Compound  Symmetry  Functional  Volume per atom [Å3/atom]  experiment
ordered K1.5Li0.5HfS3  #12  r²SCAN  23.0  -
Mn4Co5Ga  P4/mmm  r²SCAN  11.6  -
Mg8CoGa2  #12  r²SCAN  19.7  -
YAg  #62  r²SCAN  24.7  YAg (Pm-3m): volume 23.70 Å³/atom (diffraction)